Simulation summary

[DFT (LDA)] HgZn₂SeTe₂ (No. 119): V/N = 26.9 Å^3/atom
[PBEsol+U] 2H delafossite CuInO₂: V/N = 13.7 Å^3/atom; vs observed: CuInO2 (R-3m): volume = 13.60 Å³/atom (diffraction)